Calculated properties

crystal, symmetry, theory, result, experiment
Ba7Sr, Im-3m, "r2SCAN, from the elastic constants", polycrystalline P-wave velocity VP 2.22 km s⁻¹; shear-wave speed in the polycrystal 1.33 km s⁻¹; Debye temperature (TD) derived from the elastic tensor 107 K, -
MgGeO3, Pbca, r²SCAN, cell volume per atom 11.3 Å³/atom, "MgGeO3 (C2/c): volume 10.88 Å³/atom (293 K, diffraction)"
monoclinic FeTlS2, "C2/m, No. 12", r²SCAN, effective hole mass mh* along the direction of largest mass 8.03 m_e; separation ΔE between the top valence band and the next lower band at the hole band edge 0.26 eV; minimum CB to CB+1 separation ΔE_min around the CBM 0.00 eV; smallest energy separation to the next band among states near the valence band maximum 0.06 eV, -
monoclinic H2F5NO, "Pm, No. 6", HSE, calculated band gap 7.21 eV, -